LiPdBe2 in Fm-3m was studied in r²SCAN, where its atomic volume equals 10.7 Å³ per atom. Within PBE, BiYAg2S4 in P3m1, trigonal is found to have an atomic volume of 24.3 Å³ per atom. Pd3Ti2 in Cmcm, orthorhombic was studied in r²SCAN, where its atomic volume equals 15.4 Å³ per atom. In the lab, Pd3Ti2 (Cmcm) shows a volume of 15.33 Å³/atom (diffraction). CaSiI4 in P2_1/m, monoclinic was studied in r2SCAN+rVV10, where its atomic volume equals 37.1 Å³ per atom. Y3Si2 in P4/mbm, tetragonal was studied in PBE, where its atomic volume equals 23.8 Å³ per atom. HfCuTlTe3 in Cmcm, orthorhombic was studied in r2SCAN+rVV10, where its atomic volume equals 27.7 Å³ per atom. Within r²SCAN, LiP3S2 in P-3m1, trigonal is found to have an atomic volume of 15.6 Å³ per atom. Within r2SCAN+rVV10, Cu3AcSr2O6 in C2/m, monoclinic is found to have an atomic volume of 13.5 Å³ per atom. MgGeN2 in I-42d, tetragonal was studied in r²SCAN, where its atomic volume equals 11.8 Å³ per atom. Within r²SCAN, RuP2 in Fm-3m, cubic is found to have an atomic volume of 14.9 Å³ per atom. Experiment gives RuP2 (Pnnm) a volume of 14.42 Å³/atom (diffraction). rhombohedral BaCN2 was studied in r2SCAN+rVV10, where its atomic volume equals 19.6 Å³ per atom. LaBN in Cmcm was studied in r²SCAN, where its atomic volume equals 14.3 Å³ per atom. Pb2Hg2TmNa3 in P4/mmm, tetragonal was studied in r²SCAN, where its atomic volume equals 26.2 Å³ per atom. PdMgLi2O3 in Pmmm, orthorhombic was studied in r²SCAN, where its atomic volume equals 10.1 Å³ per atom. PbSc2H2 in P6_3/mmc, hexagonal was studied in r²SCAN, where its atomic volume equals 15.2 Å³ per atom. Within r²SCAN, BeCuNb4 in P4/mcc, tetragonal is found to have an atomic volume of 15.4 Å³ per atom. BeKSb in P4/nmm, tetragonal was studied in HSE06, where its atomic volume equals 25.7 Å³ per atom. Y3SnN in Pm-3m was studied in r²SCAN, where its atomic volume equals 22.0 Å³ per atom. Within r2SCAN+rVV10, In4ZnSeS4 in R3m, rhombohedral is found to have an atomic volume of 25.9 Å³ per atom. Within r2SCAN+rVV10, Zr2CsTe6 in Immm, orthorhombic is found to have an atomic volume of 33.3 Å³ per atom. Within r2SCAN+rVV10, GaKI2Br2 in Cc, monoclinic is found to have an atomic volume of 38.7 Å³ per atom. InOI in Cmcm, orthorhombic was studied in vdW-DF3-opt2, where its atomic volume equals 25.7 Å³ per atom. Within r²SCAN, ZrLiGe in P-62m, hexagonal is found to have an atomic volume of 17.3 Å³ per atom. AgP2 in P21/c was studied in r²SCAN, where its atomic volume equals 18.9 Å³ per atom. As measured, AgP2 (P21/c) has a volume of 18.76 Å³/atom (diffraction).